DFT results

cubic ZnS | DFT-PBEsol | VRH Poisson's ratio: 0.307 | aggregate compressional wave velocity VP: 5.442 km/s | aggregate shear-wave velocity VS: 2.869 km/s | elastic Debye temperature θD: 356.3 K [measured: Poisson's ratio = 0.29 (sphalerite, CVD material), longitudinal speed of sound = 5.38 km/s (sphalerite, isotropic polycrystal average), transverse speed of sound = 2.78 km/s (from the shear modulus and density), Debye temperature = 346 K (from elastic constants, from measured elastic constants)]
CsCl-type CsBr | DFT-PBE | VRH Poisson's ratio: 0.289 | aggregate compressional wave velocity VP: 2.568 km/s | aggregate shear-wave velocity VS: 1.399 km/s | elastic Debye temperature θD: 136.2 K [measured: Poisson's ratio = 0.259 (polycrystal, 300 K, Hill average computed from single-crystal elastic constants), longitudinal speed of sound = 2.478 km/s (CsCl type, single crystal, 298 K, Hill average of single-crystal constants, ultrasonic pulse), transverse speed of sound = 1.408 km/s (CsCl type, single crystal, 298 K, Hill average of single-crystal constants, ultrasonic pulse), Debye temperature = 148.8 K]
MgCu2-type SrAl2 in Fd-3m | PBEsol+D3(BJ) | VRH Poisson's ratio: 0.192 | aggregate compressional wave velocity VP: 5.681 km/s | aggregate shear-wave velocity VS: 3.507 km/s | elastic Debye temperature θD: 411.3 K
zincblende AlSb | DFT-PBEsol | VRH Poisson's ratio: 0.271 | HV (empirical estimate): 4.404 GPa | aggregate compressional wave velocity VP: 4.680 km/s | aggregate shear-wave velocity VS: 2.625 km/s | elastic Debye temperature θD: 282.5 K [measured: Poisson's ratio = 0.268 (isotropic average of measured elastic constants), Knoop hardness = 413 kgf/mm², or 4.05 GPa (zincblende, 300 K), longitudinal speed of sound = 4.91 km/s, transverse speed of sound = 2.84 km/s, Debye temperature = 292 K (zincblende, 300 K)]
cubic PbRbI3 | DFT-PBE | VRH Poisson's ratio: 0.318 | aggregate compressional wave velocity VP: 2.320 km/s | aggregate shear-wave velocity VS: 1.199 km/s | elastic Debye temperature θD: 107.0 K
Cd2Hf in Fd-3m, no. 227, keeping the HfZn2 lattice | DFT-PBEsol | VRH Poisson's ratio: 0.335 | aggregate compressional wave velocity VP: 5.719 km/s | aggregate shear-wave velocity VS: 2.848 km/s | elastic Debye temperature θD: 379.6 K
CsCl-type LiAg in Pm-3m, no. 221 | DFT-PBEsol | VRH Poisson's ratio: 0.344
LuIn3 in Pm-3m | DFT-PBEsol | VRH Poisson's ratio: 0.303 | aggregate compressional wave velocity VP: 3.290 km/s | aggregate shear-wave velocity VS: 1.748 km/s | elastic Debye temperature θD: 204.1 K [measured: Debye temperature = 151 K (AuCu3 type, single crystal, Bloch-Grüneisen fit to resistivity)]
BiNiY in F-43m, no. 216, keeping the YPtBi lattice | DFT-PBEsol | VRH Poisson's ratio: 0.222 | aggregate compressional wave velocity VP: 3.490 km/s | aggregate shear-wave velocity VS: 2.087 km/s | elastic Debye temperature θD: 236.8 K
Na3AsSe4 in I-43m, no. 217, keeping the Na3PSe4 lattice | DFT-PBEsol | VRH Poisson's ratio: 0.351 | aggregate compressional wave velocity VP: 3.049 km/s | aggregate shear-wave velocity VS: 1.461 km/s | elastic Debye temperature θD: 170.3 K
ordered Zn0.25Cd0.75Se in P-43m, no. 215 | DFT-PBEsol | VRH Poisson's ratio: 0.353 | aggregate compressional wave velocity VP: 3.771 km/s | aggregate shear-wave velocity VS: 1.797 km/s | elastic Debye temperature θD: 201.5 K
antifluorite Mg2Ge | DFT (LDA) | VRH Poisson's ratio: 0.177 | aggregate compressional wave velocity VP: 6.124 km/s | aggregate shear-wave velocity VS: 3.836 km/s | elastic Debye temperature θD: 455.3 K [measured: Debye temperature = 492 K (from elastic constants measured by sound velocities at 80-300 K)]